Calculated properties

Formula, Symmetry, experimental value, Theory, Computed band gap [eV]
Mg2CdZn2Te5, I-4m2, -, HSE06, 2.33
orthorhombic CaBi2Nb2O9, Cmc21, "band gap = 3.46 eV (powder, UV-visible absorption edge)", DD-r2SCANH with spin-orbit coupling, 4.43
monoclinic MgZn3O4, Cm, "Mg0.25Zn0.75O (alloy, wurtzite, P63mc): band gap = 3.8 eV (film, 300 K, optical absorption)", DD-r2SCANH with spin-orbit coupling, 4.25
rhombohedral Ca3Ir2O9, R-3c, -, HSE06, 2.08
orthorhombic Sc2HfO5, Cmc21, -, r2SCAN, 5.21
triclinic K2GeSe3, P-1, -, HSE06, 2.67
MgHgS2, P-4m2, -, DD-r2SCANH with spin-orbit coupling, 2.56
Cr6O11, P-1, -, r2SCAN+U, 0.00